Calculated properties

compound, space group, case, functional, remark, result, observed
CsCl-type CsBr, Pm-3m, -, rev-vdW-DF2, -, a-axis length 4.272 Å, a = 4.296 Å (CsCl type)
orthorhombic LaNi12B6, Cmc2_1, -, PBE0, -, formation energy per atom -0.3 eV/atom, -
scheelite-type SrMoO4, -, -, BLYP, without LO-TO splitting, maximum zone-center phonon frequency (no LO-TO splitting) 854 cm-1, "highest zone-centre phonon 886 cm⁻¹ (powder, FT-Raman)"
cubic Al, Fm-3m, -, RPBE, -, single-crystal elastic constant C33 110 GPa; single-crystal elastic constant C44 32.2 GPa; single-crystal elastic constant C66 32.2 GPa, "C44 29 GPa (face-centred cubic, literature experiment)"
Y-123 (Ba2YCu3O7), -, -, r²SCAN, -, formation energy per atom -2.1 eV/atom, formation enthalpy -2660 kJ/mol (solution calorimetry)
α-FeP4, -, structure relaxed at the r²SCAN level, B3LYP, -, calculated direct gap E_g^dir 2.59 eV, "band gap 0.32 eV (monoclinic, 300 K, thermal gap, twice the resistivity activation energy, resistivity vs temperature)"
orthorhombic ZrSi2, Cmcm, -, vdW-DF2, -, single-crystal elastic constant C33 228 GPa; single-crystal elastic constant C44 78.1 GPa; single-crystal elastic constant C66 81.1 GPa, -
UB2, P6/mmm, -, HSE, -, cell volume per atom 11 Å³ per atom, volume 11.28 Å³/atom (diffraction)
orthorhombic CsNbB2O6, Pmn2_1, -, revTPSS, -, calculated direct gap E_g^dir 3.60 eV, -
tetragonal Mn7SiO12, I4_1/acd, -, r2SCAN+U, -, K_0 183 GPa, -
ZrGeTe4, Cmc21, -, PBE+D3, -, a-axis length 3.965 Å; b lattice parameter 15.691 Å; c-axis lattice parameter 10.928 Å, "a = 3.986, b = 15.95, c = 11.021 Å (orthorhombic layered, single crystal XRD, on the paper's own axes)"
B2 HoRh, -, -, PBE0, -, a-axis length 3.383 Å, a = 3.387 Å (CsCl type)
mullite-type Bi2Fe4O9, -, -, BEEF-vdW, -, a-axis length 8.098 Å; b lattice parameter 8.648 Å; c-axis lattice parameter 6.106 Å, "a = 7.905, b = 8.428, c = 6.005 Å (diffraction, on the paper's own axes)"
orthorhombic CePt, Cmcm, -, revPBE+D3, -, a-axis length 3.759 Å; b lattice parameter 10.892 Å; c-axis lattice parameter 4.374 Å, "a = 3.884, b = 10.845, c = 4.516 Å (diffraction, on the paper's own axes)"
monoclinic CaFeSi2O6, C2/c, -, rVV10, -, a-axis length 10.019 Å; b lattice parameter 8.938 Å; c-axis lattice parameter 5.234 Å; unit cell parameter beta 103.42 °, "a = 9.845, b = 9.029, c = 5.245 Å (single crystal, 298 K, single-crystal X-ray diffraction, on the paper's own axes)"
celestine (SrSO4), Pnma, structure relaxed at the r²SCAN level, G0W0 from r2SCAN, -, calculated E_gap 9.6 eV, -
tetragonal LaCoGe3, I4mm, -, LAK, -, a-axis length 4.397 Å; c-axis lattice parameter 9.990 Å, "a = 4.351, c = 9.872 Å (tetragonal BaNiSn3 type, 300 K, powder X-ray diffraction)"
hexagonal close-packed Tm, -, -, MS2, -, single-crystal elastic constant C33 96.9 GPa; single-crystal elastic constant C44 32.4 GPa; single-crystal elastic constant C66 33.5 GPa, "C33 81.5 GPa (ultrasonic velocities at room temperature), C44 28.2 GPa (ultrasonic velocities at room temperature)"
hexagonal NbCo3, P6_3mc, -, BEEF-vdW, -, formation energy per atom -0.1 eV/atom, NbCo3 (phase not stated): formation enthalpy -14.1 kcal/mol (298 K)
cubic La2O3, Ia-3, -, vdW-DF3-opt2, -, a-axis length 11.337 Å, a = 11.36 Å (cubic)
ScCo2, Fd-3m, -, revTPSS, -, a-axis length 6.808 Å, a = 6.928 Å (MgCu2 type)
hexagonal Ce3Al, P6_3/mmc, -, revTPSS, -, a-axis length 6.591 Å; c-axis lattice parameter 5.260 Å, "a = 7.04, c = 5.45 Å (hexagonal)"
triclinic Na2Be4(B2O5)(BO3)2, P1, structure relaxed at the r²SCAN level, PBE0, -, calculated direct gap E_g^dir 7.61 eV, -
crocoite (PbCrO4), -, -, revTPSS, -, a-axis length 6.775 Å; b lattice parameter 7.451 Å; c-axis lattice parameter 8.757 Å; unit cell parameter beta 126.74 °, "b = 7.434 Å (290 K, time-of-flight neutron powder diffraction, on the paper's own axes)"
orthorhombic LaAu, Pnma, -, revPBE+D3, -, formation energy per atom -0.7 eV/atom, -
C15 YAl2, -, -, GGA-PBE, -, shear modulus (isotropic average) 61.1 GPa; isotropic Young's modulus 146 GPa; polycrystalline Poisson's ratio ν 0.196; single-crystal elastic constant C11 172 GPa; single-crystal elastic constant C12 34.1 GPa; single-crystal elastic constant C13 34.1 GPa, C11 171 GPa
c-BN, -, structure relaxed at the r²SCAN level, r2SCAN with independent particles and HSE06's gap, -, electronic part of the relative permittivity (ε_el) 4.19, "electronic permittivity 4.5 (cubic, 300 K)"
hexagonal La2O2S, -, -, revTPSS, -, formation energy per atom -3.2 eV/atom, "formation enthalpy -1724 kJ/mol (powder, average of compiled experimental values)"
monoclinic Cs2CO3, P2_1/c, -, r²SCAN, -, a-axis length 6.105 Å; b lattice parameter 10.106 Å; c-axis lattice parameter 8.301 Å; unit cell parameter beta 97.15 °, -
orthorhombic Sr(N3)2, Fddd, -, r2SCAN+D4, -, calculated E_gap 4.1 eV, -
orthorhombic Tl3PS4, Pnma, geometry optimized at the r²SCAN+rVV10 level, HISS, -, calculated direct gap E_g^dir 2.85 eV, "band gap 2.2 eV (from P K emission and absorption edges, error 0.3 eV, X-ray emission and absorption)"
corundum-type Rh2O3, -, -, GGA-PBE, -, formation energy per atom -0.7 eV/atom, Rh2O3 (phase not stated): formation enthalpy -383 kJ/mol (298 K)